Computed values

hexagonal NaGeAs (space group P63mc)
functional: r2SCAN
volume: 23.4 Å^3/atom

cubic Rh7Zn (space group Fm-3m)
functional: r2SCAN
volume: 13.7 Å^3/atom

triclinic Mg15HgGe8Si8N32 (space group P1)
functional: r2SCANh
volume: 11.1 Å^3/atom

Y3MgIn (space group Cmcm)
functional: r2SCAN
volume: 28.2 Å^3/atom

trigonal In4Se3S2 (space group P3m1)
functional: r2SCAN+rVV10
volume: 27.0 Å^3/atom

hexagonal La3PdCu5 (space group P-62m)
functional: r2SCAN
volume: 20.3 Å^3/atom

cubic Mg6FeO8 (space group Fm-3m)
functional: r2SCAN
volume: 9.8 Å^3/atom

Na2Sc2B2TeO10 (space group P21/c)
functional: r2SCAN
volume: 10.9 Å^3/atom

triclinic Ca7CdGe16O40 (space group P1)
functional: HSE06
volume: 11.4 Å^3/atom

tetragonal ScAsS (space group P4/nmm)
functional: r2SCAN+rVV10
volume: 18.0 Å^3/atom

orthorhombic ZrIrAl (space group Amm2)
functional: r2SCAN
volume: 16.9 Å^3/atom

hexagonal YAgSn (space group P63mc)
functional: r2SCAN
volume: 23.8 Å^3/atom

rhombohedral SnSb3 (space group R-3m)
functional: r2SCAN
volume: 30.9 Å^3/atom

tetragonal Fe4CoAl (space group P4/mmm)
functional: r2SCAN
volume: 11.9 Å^3/atom

L12 MnZn3 (space group Pm-3m)
functional: r2SCAN
volume: 13.8 Å^3/atom
experiment: volume = 14.38 Å³/atom (diffraction)

tetragonal Rb16PbHg7F32 (space group P4/mmm)
functional: r2SCAN0
volume: 20.6 Å^3/atom

cubic Sc3ReO (space group Pm-3m)
functional: r2SCAN
volume: 16.1 Å^3/atom

tetragonal LaMg12 (space group I4/mmm)
functional: r2SCAN
volume: 24.2 Å^3/atom

FeAl15Sb12As4 (space group R3m)
functional: r2SCAN+rVV10
volume: 27.3 Å^3/atom

orthorhombic Pr2Co2Al (space group Immm)
functional: PBEsol
volume: 19.4 Å^3/atom
experiment: volume = 20.26 Å³/atom (diffraction)

triclinic BaCd3Zn8Te12 (space group P1)
functional: HSEsol
volume: 30.6 Å^3/atom

tetragonal Cu6TaNbS8 (space group P-4m2)
functional: r2SCAN
volume: 20.7 Å^3/atom

tetragonal MgTiPt2 (space group P4/mmm)
functional: r2SCAN
volume: 15.5 Å^3/atom

SrCd2As2 (space group P-3m1)
functional: r2SCAN+rVV10
volume: 25.4 Å^3/atom